Simulation summary

crystal & space group & case & method & remark & result & measured \\
\hline
SbTaCl8 & P2 & - & GGA-PBE & - & calculated bandgap 2.05 eV & - \\
monoclinic MgCrFeO4 & No. 15 & - & PBE+U & - & volume per atom 11.0 Å^3/atom & - \\
rhombohedral TaNb3Co8 & No. 160 & -1% biaxial strain in the (0001) plane & GGA-PBE & - & total magnetic moment per atom 0.08 μB/atom & - \\
beta-silver bismuth selenide & - & - & GGA-PBEsol & - & heat of formation -0.26 eV per atom & AgBiSe2 (P-3m1): formation enthalpy -94.1 kJ/mol (298 K, EMF) \\
tetragonal AuIn4 & No. 139 & - & GGA-PBE & - & lowest optical phonon frequency at Γ (imaginary shown as negative) 17.86 cm^-1 & - \\
orthorhombic Sc2AlN3 & No. 71 & -3% biaxial strain in the (001) plane & r²SCAN & - & m_e* 0.33 m_0 & - \\
hexagonal Co5Ni2SiGe3 & No. 187 & at 6 GPa & GGA-PBEsol & - & volume per atom 11.3 Å^3/atom & - \\
trigonal Ga8Se5S3 & No. 156 & - & r2SCAN+D3(BJ)-ATM & doubtful: it includes the strain energy of another functional's geometry & heat of formation -0.72 eV per atom & - \\
trigonal Ge7Si & No. 156 & - & PBE0 & - & calculated bandgap 1.13 eV & - \\
rhombohedral PbZnS2 & No. 160 & - & PET-OMat-S (machine-learned potential) & without LO-TO splitting & top zone-centre optical mode 293 cm^-1 & - \\
tetragonal KNaMnF4 & No. 107 & - & GGA-PBEsol & - & heat of formation -2.50 eV per atom & - \\
orthorhombic RbYOTe & No. 25 & -1.5% biaxial strain in the (001) plane & GGA-PBE & - & volume per atom 34.3 Å^3/atom & - \\
trigonal YInN2 & No. 156 & - & PET-OMAD-S (machine-learned potential) & - & VRH shear modulus G 34.51 GPa; VRH Young's modulus 94.31 GPa; stiffness matrix element C11 189.7 GPa; stiffness matrix element C12 116.0 GPa; stiffness matrix element C13 99.16 GPa; stiffness matrix element C33 113.7 GPa & - \\
orthorhombic manganese(II) sulfide & No. 36 & -2.25% uniaxial strain along [100] & GGA-PBE & - & calculated bandgap 1.37 eV & - \\
Cd4TeSSe2 & P3m1 & -1.5% biaxial strain in the (0001) plane & GGA-PBEsol & - & volume per atom 28.0 Å^3/atom & - \\
thortveitite-type lutetium pyrosilicate & - & - & TPSS & - & calculated bandgap 5.07 eV & optical gap 7.15 eV (10 K, exciton peak in synchrotron VUV luminescence excitation) \\
AgTaNbMo3 & Cmm2 & - & PET-OMat-S (machine-learned potential) & - & volume per atom 16.8 Å^3/atom & - \\
trigonal Al3PAs2 & No. 156 & - & GGA-PBEsol & - & stiffness matrix element C13 40.75 GPa; stiffness matrix element C33 149.1 GPa; stiffness matrix element C44 36.47 GPa; Poisson's ratio (Hill) 0.271; H_V (empirical estimate) 6.261 GPa; longitudinal wave speed c_L in a polycrystal 6.346 km s⁻¹ & - \\
tetragonal lead iron tantalate & No. 123 & - & r²SCAN & not the ground state & N(E) within ~0.2 eV of E_F 0.096 states/eV per atom; DOS spin polarization near E_F -55.12 %; max. atomic spin moment m_s 4.042 μB & Pb2FeTaO6 (alloy, R3m): ordered moment 3.08 μB (for Fe, 10 K, neutron powder diffraction) \\
trigonal Sc2Al5BN8 & No. 156 & - & MACE-MPA-0 (machine-learned potential) & - & volume per atom 11.0 Å^3/atom & - \\
TaNbC2 & P4/mmm & +1.5% uniaxial strain along [110], other dimensions held & GGA-PBEsol & - & N(E) within ~0.2 eV of E_F 0.335 states/eV per atom; average band velocity magnitude at E_F 8.585 10⁵ m/s; energy difference ΔE with respect to the unstrained lattice 4.671 meV atom⁻¹; uniaxial stress (tension positive) 9.382 GPa & - \\
rhombohedral HfAu3 & No. 166 & - & r²SCAN & - & calculated bandgap 0.00 eV & - \\
SrPbPBr & - & two-dimensional crystal & PBE0@PBE & - & calculated smallest valence-to-conduction band gap at the same k-point 2.635 eV & - \\
Cr2CoGa & Fm-3m & at 6 GPa & GGA-PBE & - & average band velocity magnitude at E_F 1.904 10⁵ m/s; max. atomic spin moment m_s 2.172 μB & - \\
cubic silver tantalate & - & +3% biaxial strain in the (001) plane & GGA-PBEsol & - & hole conductivity effective mass (directional harmonic mean) 1.569 m_0; energy difference ΔE with respect to the unstrained lattice 31.82 meV atom⁻¹; half-trace of the in-plane stress tensor (compression negative) 13.04 GPa & - \\
monoclinic Sr3Ni10O17 & No. 12 & - & PBE+U & - & heat of formation -1.43 eV per atom & - \\
trigonal WMo2 & No. 164 & +3% uniaxial strain along [0001], other dimensions held & LDA (VWN) & - & calculated bandgap 0.00 eV & - \\
orthorhombic LiInOTe & No. 25 & -0.75% biaxial strain in the (001) plane & r²SCAN & doubtful: it relaxed to a cell whose proportions differ from the given one's by over 8% & N(E) within ~0.2 eV of E_F 0.192 states/eV per atom; average band velocity magnitude at E_F 4.139 10⁵ m/s; energy difference ΔE with respect to the unstrained lattice 0.248 meV atom⁻¹; half-trace of the in-plane stress tensor (compression negative) -0.264 GPa & - \\
cubic LiCaBr3 & No. 221 & - & GW (G0W0 from LDA) & - & calculated smallest valence-to-conduction band gap at the same k-point 5.318 eV & - \\
orthorhombic Ti2NbCN2 & No. 38 & - & GGA-PBEsol & - & heat of formation -1.46 eV per atom & - \\
HfZrTi2O8 & Cm & - & GGA-PBEsol & - & volume per atom 13.2 Å^3/atom & - \\
tetragonal LuVS4 & No. 141 & - & PET-OMat-S+D3(BJ) (machine-learned potential) & - & bulk modulus K 67 GPa & - \\